Computed values

| Crystal | Space group | System | Theory | Remark | Average volume per atom [Å³/atom] | measured |
|---|---|---|---|---|---|---|
| SiC | P3m1 | - | Vashishta (force field) | - | 10 | SiC (R3m): volume 10.36 Å³/atom (diffraction) |
| NbW2MoS8 | P3m1 | -1.5% biaxial strain in the (0001) plane | GFN1-xTB (tight binding) | doubtful: it relaxed to a cell whose proportions differ from the given one's by over 8% | 17 | - |
| CdSO₄ | F-43m | at 1.5 GPa | r2SCAN meta-GGA | - | 23 | CdSO4 (Pmn21) at ambient pressure: volume 12.12 Å³/atom (diffraction) |
| ordered Hf₀.₅Zr₀.₅O₂ | P-4m2 | at 8 GPa | CHGNet 0.3.0 (machine-learned potential) | - | 11 | - |
| Zr₃V₃C₄ | P3m1 | - | PET-OMat-S (machine-learned potential) | - | 13 | - |
| Ta₂O₅ | Cmmm | -1.2% biaxial strain in the (001) plane | DFT-LDA | - | 13 | unstrained Ta2O5 (Pmmm): volume 12.73 Å³/atom (diffraction) |
| Fe₂Co | Fmmm | -0.75% biaxial strain in the (010) plane | PET-OMat-S (machine-learned potential) | - | 11 | - |
| TiMo2N3 | P-6m2 | - | PET-OMat-S (machine-learned potential) | - | 10 | - |
| In5NP2As2 | R3m | - | MACE-MPA-0 (machine-learned potential) | - | 25 | - |
| LaAgTi2O6 | P4/mmm | +3.6% biaxial strain in the (001) plane | DFT (PBE) | - | 13 | - |
| ordered Ta₀.₅Nb₀.₅Ir | P4/mmm | -0.8% biaxial strain in the (001) plane | DFT (PBEsol) | - | 15 | - |
| In4C2Ge | R3m | at 4 GPa | r2SCAN+rVV10 | - | 19 | - |
| Ga6P4SbAs | Pm | - | MACE-MPA-0 (machine-learned potential) | - | 23 | - |
| LiPF6 | R-3 | - | DFT-LDA | - | 10 | - |
| Ni3Au3Sn2 | R-3m | - | r2SCAN meta-GGA | - | 16 | - |
| Sc₂Ge₂Te₅ | P-3m1 | -2.4% biaxial strain in the (0001) plane | rev-vdW-DF2 | - | 28 | - |
| TiGe₂ | I4/mmm | - | DFT (PBEsol) | - | 16 | TiGe2 (Fddd): volume 15.97 Å³/atom (diffraction) |
| InCuP₂O₆ | C2 | - | PBE+D3 | - | 12 | - |
| TiWO₅ | Amm2 | +4.5% uniaxial strain along [001] | DFT (PBE) | - | 14 | - |
| wurtzite MgTe | P6₃mc | at 4 GPa | DFT (PBEsol) | - | 30 | MgTe (P63mc) at ambient pressure: volume 33.00 Å³/atom (diffraction) |
| NbNBr | P3m1 | - | rev-vdW-DF2 | - | 18 | - |
| In2NP | P-6m2 | - | PBE+D3(BJ) | - | 24 | - |
| TiGe | F-43m | - | r2SCAN meta-GGA | - | 25 | - |
| CuIn | R-3m | at 5 GPa | r2SCAN meta-GGA | - | 17 | - |
| L12 MnPd₃ | Pm-3m | - | PW91 | - | 15 | MnPd3 (I4/mmm): volume 14.83 Å³/atom (diffraction) |
| PtCoOSe | R3m | +0.75% uniaxial strain along [1-100] | MACE-MPA-0 (machine-learned potential) | doubtful: it relaxed to a cell whose proportions differ from the given one's by over 8% | 15 | - |
| NbVNi₆ | C2/m | -2% uniaxial strain along [001] | MACE-MPA-0 (machine-learned potential) | - | 12 | - |
| Co₂Pt₃Si₁₀ | I4/mmm | +1.2% biaxial strain in the (001) plane | r2SCAN meta-GGA | - | 15 | - |
| BiRuTi₂O₆ | R3 | - | DFT (PBEsol) | - | 11 | - |
| BaPtSb | P-6m2 | - | r2SCAN meta-GGA | - | 30 | - |
| WSSe | P-6m2 | -3% biaxial strain in the (0001) plane | GFN1-xTB (tight binding) | - | 17 | - |
| NaCl-type CuCl | - | - | GFN1-xTB (tight binding) | - | 17 | CuCl (P63mc): volume 21.25 Å³/atom (diffraction) |